{"formula": "TbFeO3", "sg": "Pnma", "xc": "PBE", "remark": "of the electrons alone, at long wavelengths", "refractive index": 3.38, "birefringence": 0.201}
{"formula": "kyawthuite (BiO4Sb)", "xc": "r²SCAN", "remark": "of the electrons alone, at long wavelengths", "refractive index": 2.22, "birefringence": 0.112}
{"formula": "zabuyelite (CLi2O3)", "xc": "r²SCAN", "remark": "of the electrons alone, at long wavelengths", "refractive index": 1.53, "birefringence": 0.142, "observed": "refractive index 1.43 (monoclinic, at 589 nm, lower of two listed values)"}
{"formula": "orthorhombic IIn", "sg": "Cmcm", "xc": "RPBE", "remark": "it relaxed far from the starting structure; of the electrons alone, at long wavelengths", "refractive index": 2.05, "birefringence": 0.544}
{"formula": "α-Cr2O3", "case": "geometry optimized at the r²SCAN-D4 level", "xc": "HSE06", "remark": "on the structure from r²SCAN+D4, of the electrons alone, at long wavelengths", "refractive index": 2.30, "birefringence": 0.0443, "observed": "refractive index 2.5 (at 671 nm)"}
{"formula": "zincite (OZn)", "case": "geometry: r2SCAN", "xc": "r²SCAN with independent particles and G0W0's gap, at long wavelengths", "refractive index": 1.91, "birefringence": 0.00963, "observed": "refractive index 2.013 (zincite, at 589 nm), size of the birefringence 0.016 (hexagonal, at 589 nm)"}
{"formula": "alpha-BiNbO4", "xc": "HSEsol", "remark": "of the electrons alone, at long wavelengths", "refractive index": 2.29, "birefringence": 0.0666}
{"formula": "α-B3BiO6", "sg": "C2", "case": "geometry: r2SCAN", "xc": "r²SCAN with independent particles and r²SCAN's gap, at 589 nm", "refractive index": 1.90, "birefringence": 0.138, "observed": "refractive index 1.7585 (single crystal, least principal value)"}
{"formula": "KVO3", "sg": "Pbcm", "xc": "HSE06+D3", "remark": "of the electrons alone, at long wavelengths", "refractive index": 1.74, "birefringence": 0.0798, "observed": "refractive index 1.72 (at 589 nm, least principal value), size of the birefringence 0.142"}
{"formula": "tetragonal O4PTb", "sg": "I41/amd", "case": "at the r2SCAN+rVV10 geometry", "xc": "r²SCAN", "remark": "of the electrons alone, at long wavelengths", "refractive index": 1.77, "birefringence": 0.0979, "observed": "refractive index 1.866 (at 589 nm, along c)"}
{"formula": "α-GeSe", "sg": "Pnma", "case": "at the r2SCAN+rVV10 geometry", "xc": "HSE06", "remark": "on the structure from r²SCAN+rVV10, of the electrons alone, at long wavelengths", "refractive index": 3.50, "birefringence": 0.202, "observed": "refractive index 4.25 (at 589 nm)"}
{"formula": "rock-salt SSr", "sg": "Fm-3m", "xc": "HSE06", "remark": "of the electrons alone, at long wavelengths", "refractive index": 2.05, "birefringence": 0.000, "observed": "refractive index 2.107 (at 589 nm, tabulated sodium D-line value)"}
{"formula": "orthorhombic GeLi2O3", "sg": "Cmc21", "case": "geometry: r2SCAN", "xc": "r²SCAN with independent particles and G0W0's gap, at long wavelengths", "refractive index": 1.62, "birefringence": 0.0249, "observed": "refractive index 1.73 (orthorhombic, at 589 nm)"}
{"formula": "β-GaS", "xc": "BLYP", "remark": "it relaxed far from the starting structure; of the electrons alone, at long wavelengths", "refractive index": 1.94, "birefringence": 0.739, "observed": "refractive index 2.715 (at 633 nm)"}
{"formula": "tetragonal BaNd2O5Zn", "sg": "I4/mcm", "xc": "PBE0", "remark": "of the electrons alone, at long wavelengths", "refractive index": 2.03, "birefringence": 0.0160}
{"formula": "niter (KNO3)", "xc": "PBE", "remark": "of the electrons alone, at long wavelengths", "refractive index": 1.43, "birefringence": 0.166, "observed": "refractive index 1.335 (at 589 nm, lower of two listed indices), size of the birefringence 0.172 (niter, single crystal, at 589 nm)"}
{"formula": "cubic CdIn2S4", "sg": "Fd-3m", "xc": "PBE0", "remark": "of the electrons alone, at long wavelengths", "refractive index": 2.46, "birefringence": 0.000, "observed": "refractive index 2.55"}
{"formula": "α-Al2O3", "case": "geometry optimized at the r²SCAN-D4 level", "xc": "r²SCAN", "remark": "of the electrons alone, at long wavelengths", "refractive index": 1.75, "birefringence": 0.00898, "observed": "refractive index 1.77 (corundum, 298 K), size of the birefringence 0.008 (corundum, single crystal, visible)"}
{"formula": "PbO", "sg": "P4/nmm", "xc": "HSE06", "remark": "of the electrons alone, at long wavelengths", "refractive index": 2.21, "birefringence": 0.0712, "observed": "refractive index 2.61 (litharge, average index, visible), size of the birefringence 0.13 (litharge, at 671 nm, ordinary minus extraordinary index, Li light)"}
{"formula": "zinc-blende AlAs", "sg": "F-43m", "case": "geometry: r2SCAN", "xc": "r²SCAN with independent particles and r²SCAN's gap, at 589 nm", "refractive index": 3.20, "birefringence": 0.000, "observed": "refractive index 3.2 (zincblende, 298 K)"}
{"formula": "α-MoNa2O4", "case": "at the r2SCAN+rVV10 geometry", "xc": "r²SCAN", "remark": "of the electrons alone, at long wavelengths", "refractive index": 1.68, "birefringence": 0.000, "observed": "refractive index 1.714"}
{"formula": "wolframite-type MgMoO4", "sg": "P2/c", "xc": "BLYP", "remark": "of the electrons alone, at long wavelengths", "refractive index": 2.17, "birefringence": 0.288, "observed": "MgMoO4 (C2/m): refractive index 1.83 (powder, at 589 nm, middle principal value, grain immersion in white light)"}
{"formula": "GdAlO3 perovskite", "sg": "Pnma", "xc": "B3LYP", "remark": "of the electrons alone, at long wavelengths", "refractive index": 1.97, "birefringence": 0.0258}
{"formula": "olivine FeLiO4P", "xc": "PBE", "remark": "of the electrons alone, at long wavelengths", "refractive index": 1.95, "birefringence": 0.122, "observed": "refractive index 1.7 (triphylite, at 589 nm, middle principal value), size of the birefringence 0.007 (triphylite, at 589 nm)"}
{"formula": "LiNb3O8", "sg": "P21/c", "xc": "B3LYP", "remark": "of the electrons alone, at long wavelengths", "refractive index": 2.18, "birefringence": 0.107}
{"formula": "zinc-blende AsGa", "sg": "F-43m", "xc": "PBEsol", "remark": "of the electrons alone, at long wavelengths", "refractive index": 3.78, "birefringence": 0.000, "observed": "refractive index 3.37 (near infrared)"}
{"formula": "wurtzite GaN", "sg": "P63mc", "xc": "r²SCAN+D3", "remark": "of the electrons alone, at long wavelengths", "refractive index": 2.32, "birefringence": 0.0343, "observed": "refractive index 2.4 (wurtzite, at 555 nm, 300 K)"}
{"formula": "γ-BrCu", "case": "at the r2SCAN+rVV10 geometry", "xc": "r²SCAN", "remark": "of the electrons alone, at long wavelengths", "refractive index": 2.26, "birefringence": 0.000, "observed": "refractive index 2.16 (zincblende, single crystal, at 535 nm, 298 K)"}
{"formula": "orthorhombic perovskite NdO3Sc", "xc": "revPBE", "remark": "of the electrons alone, at long wavelengths", "refractive index": 2.21, "birefringence": 0.0620, "observed": "NdO3Sc (Pnma): refractive index 2.15 (film, ellipsometry at 400 nm)"}
{"formula": "orthorhombic BaGd2O5Zn", "sg": "Pnma", "xc": "BLYP", "remark": "of the electrons alone, at long wavelengths", "refractive index": 2.16, "birefringence": 0.0316}
{"formula": "chalcopyrite As2SiZn", "xc": "PBE", "remark": "of the electrons alone, at long wavelengths", "refractive index": 3.63, "birefringence": 0.0537, "observed": "refractive index 3.1 (experimental value quoted from a compilation)"}
{"formula": "brucite Mg(OH)2", "sg": "P-3m1", "xc": "HSE06", "remark": "of the electrons alone, at long wavelengths", "refractive index": 1.55, "birefringence": 0.00914, "observed": "refractive index 1.559 (brucite, at 589 nm), size of the birefringence 0.021 (brucite, optically positive)"}